* La2C2As (space group Cmmm): DFT (r2SCAN) calculated band-gap energy 0.0 eV
* BiY2TlO7 (space group C222_1, No. 20): DFT (r2SCAN) net magnetization 0.0 Bohr magnetons per atom
* HgMgS2 (space group I-42d, No. 122): DFT (r2SCAN) mass per unit volume 4.95 g/cm³, energy above the lowest-energy combination of other phases 36 meV per atom, cohesive energy E_c 2.94 eV per atom
* KMo3O6 (space group P-1): DFT (r2SCAN) formation energy from the elements -2.1 eV per atom
* TiSr2GeO6 (101) surface (space group P4/mmm, No. 123): DFT (r2SCAN) ionisation energy 5.5 eV
* Pd2SrGe2 (space group I4/mmm, No. 139): DFT (r2SCAN) net magnetization 0.0 Bohr magnetons per atom
* W3FeK8O16 (space group P2/m, No. 10): r²SCAN+U G 11 GPa, modulus of elasticity in tension 30 GPa
* VAl2LiN4 (space group I-42m, No. 121): DFT (r2SCAN) mean atomic volume 11 Å³/atom
* Cr3O5 (space group Cmcm, No. 63): DFT (r2SCAN) formation energy from the elements -2.3 eV per atom
* As2Se2S (space group C2/m, No. 12): r²SCAN+D4 formation energy from the elements -0.1 eV per atom
* Zn3Rh3Ni2CoFe (space group R3m, No. 160): DFT (r2SCAN) formation energy from the elements -0.3 eV per atom
* Ga2Co (space group Fddd, No. 70): DFT (r2SCAN) mass per unit volume 8.31 g/cm³, energy above the lowest-energy combination of other phases 159 meV per atom, cohesive energy E_c 3.51 eV per atom, electronic DOS g(E_F) 0.15 per eV per atom
* Al6GaSb7 (space group I-4m2, No. 119): hybrid DFT (HSE06) calculated minimum direct band gap 1.59 eV, calculated energy gap including spin-orbit interaction 1.36 eV
* Cu2CdSnTe3Se (space group Cm), (010) surface: DFT (r2SCAN) (remark: on (010), next to Cd, Cu and Te) r2SCAN dissociative adsorption energy of H2 (adjacent fragments) 0.46 eV
* W11TaGaSe6S18 (space group P6_3/mcm, No. 193): r²SCAN+rVV10 mass per unit volume 7.43 g/cm³, energy above the lowest-energy combination of other phases 37 meV per atom, cohesive energy E_c 5.56 eV per atom
* SrSiN2 (space group P2_1/c, No. 14): hybrid DFT (HSE06) calculated minimum direct band gap 4.22 eV, calculated energy gap including spin-orbit interaction 4.08 eV [experiment: optical gap 4.2 eV (roughly, at an unstated temperature), band gap 4.2 eV (powder, diffuse reflectance)]
* AcLa3Si4O13 (001) surface (space group P-1, No. 2): DFT (r2SCAN) E_surf 0.8 J/m²
* Sn5Ge3O12 (space group R-3, No. 148): evGW0 from r²SCAN minimum vertical QP gap in eigenvalue-only self-consistent GW with fixed W (evGW0) 4.90 eV
* In15RuSb16 (space group I-4m2, No. 119): r²SCAN+rVV10 K_0 47 GPa
* GaCeO3 (space group Pnma, No. 62): r²SCAN+U G 85 GPa, modulus of elasticity in tension 222 GPa
* Al2YLuO6 (space group Pmn2_1, No. 31): G₀W₀@r²SCAN (with r²SCAN's spin-orbit coupling added) calculated direct bandgap E_g,dir (G0W0 with SOC) 8.72 eV, calculated G0W0+SOC direct–fundamental gap difference 0.05 eV
* Cu3TiO4 (space group P-1), (12-1) surface, on: cation: r²SCAN+U energy of adsorption of CO at a metal or metalloid ion site -0.53 eV
* Mg3WO6 (space group R-3), (11-20) surface: DFT (r2SCAN) E_surf 1.1 J/m²
* Sc7Si6S (space group Pmmn, No. 59): DFT (r2SCAN) formation energy from the elements -1.0 eV per atom
* BaLuGaO2Se2 (space group Pnma): r²SCAN+U, at the ground state's structure Ce(III) 5d level depth below E_C (est.) 0.65 eV
* Cu2ZnAlSi3AsP8 (space group P-4): DFT (r2SCAN) mean atomic volume 19 Å³/atom
* SnMgNaKSe4 (space group P2/c, No. 13): r²SCAN+rVV10 elongation of the crystal's equilibrium form 1.13, flatness of the equilibrium crystal habit 1.06, relative area of the most exposed facet family in the Wulff construction 54 %, Wulff-averaged surface energy 0.36 J/m², 5 nm particle formation energy -1.031 eV per atom, ECS sphericity 0.84
* Al7O10 (space group C2/m, No. 12): DFT (r2SCAN) formation energy from the elements -3.2 eV per atom
* Sr2SnSe4 (space group Ama2): the study of doping limits (r²SCAN+rVV10, against HSE06's band edges) p-type doping limit above the VBM 0.69 eV, n-type Fermi-level pinning position below the conduction band edge 0.96 eV, higher of the two doping limits, each measured into the gap from its band edge 0.96 eV
* PbS (space group Cmcm): optB86b-vdW mean atomic volume 26 Å³/atom [experiment: PbS (Fm-3m): volume 25.98 Å³/atom (200 K, diffraction)]
* Ti13C12Bi (space group P3m1, No. 156): DFT (r2SCAN) mean atomic volume 11 Å³/atom
* Ru4Sr3O12 (space group I4/mmm, No. 139): DFT (r2SCAN) formation energy from the elements -1.8 eV per atom